First-principles data

| Crystal | Symmetry | System | Method | Remark | Result | measured |
|---|---|---|---|---|---|---|
| NaAlP2S6 | Fdd2, #43 | Al_{Na}^{×} defect, 40-atom supercell | HSE06 | doubtful | computed widest gap near the Fermi level 1.783 eV | - |
| Fr2NaTlF6 | Fm-3m, #225 | - | HSE06 | - | computed widest gap near the Fermi level 5.519 eV; computed gap between filled and empty levels 5.519 eV | - |
| ordered In0.75Ga0.25Se0.25S0.75 | Pm, #6 | - | v2-sregTM | - | computed widest gap near the Fermi level 1.881 eV; computed gap between filled and empty levels 1.881 eV | - |
| ScHf2NbO8 | I-4, #82 | V_{Hf}^{×} defect (4-fold site), 24-atom supercell | DSH | doubtful | computed widest gap near the Fermi level 3.758 eV | - |
| ordered Hg0.5Zn0.5S | Pm, #6 | - | r²SCAN0 | - | computed widest gap near the Fermi level 2.284 eV; computed gap between filled and empty levels 2.284 eV | - |
| LaBiAl2O6 | R3 | - | PBEsol | - | computed widest gap near the Fermi level 3.161 eV; computed gap between filled and empty levels 3.161 eV | - |
| tetragonal PbTiO3 | P4mm | Ge substituting for Pb, 1 in 8 | HSE06 | - | computed widest gap near the Fermi level 2.808 eV; computed gap between filled and empty levels 2.808 eV | - |
| BaH4P2O8 | Pccn | neutral H vacancy (site 2 of 2), 60-atom cell | DD-PBE0 | doubtful | computed widest gap near the Fermi level 5.065 eV | - |
| TiSi3C4 | Amm2 | - | HSE06 | - | computed widest gap near the Fermi level 2.378 eV; computed gap between filled and empty levels 2.378 eV | - |
| silver arsenate | R3c, #161 | H_{O} defect (1-fold site), 1 out of 16 | HSE06 | - | computed widest gap near the Fermi level 1.514 eV; computed gap between filled and empty levels 0.000 eV | Ag3AsO4 (P-43n): optical gap = 1.55 eV (from a Tauc plot for direct transitions, at an unstated temperature, by diffuse reflectance, on a powder) |
| RbScHgBr6 | P312 | - | HSE12s | - | computed widest gap near the Fermi level 3.327 eV; computed gap between filled and empty levels 3.327 eV | - |
| Sr3SeF3 | R-3, #148 | Cl_{F} defect, 1 out of 12 | GW (G₀W₀@PBEsol) | - | computed widest gap near the Fermi level 2.221 eV; computed gap between filled and empty levels 1.871 eV | - |
| beta-lithium phosphate | - | Br_{O} defect (site 3 of 3), 1 out of 16 | GW (G₀W₀@r²SCAN) | doubtful | computed widest gap near the Fermi level 3.577 eV | undoped Li3PO4 (Pnma): optical gap = 8.16 eV (single crystal, 293 K, optical absorption edge at K = 100 cm-1) |
| potassium chromium oxide K3CrO8 | I-42m | rubidium on the potassium site (12-fold site), 1 of 6 replaced | B3PW91 | - | computed widest gap near the Fermi level 4.177 eV; computed gap between filled and empty levels 4.177 eV; net spin moment of the cell 2 μB; largest spin moment on one atom 1.311 μB | - |
| NpSeO5 | - | sheet | r2SCAN | doubtful | computed widest gap near the Fermi level 0.868 eV | - |
| In5AlP3As3 | P1, #1 | P_{i}^{×} defect, 24-atom supercell | DD-r²SCANH | doubtful: a missing or small moment may come from starting with too little spin, or none | computed widest gap near the Fermi level 0.293 eV; computed gap between filled and empty levels 0.000 eV; net spin moment of the cell 0.000 μB; largest spin moment on one atom 0.000 μB | - |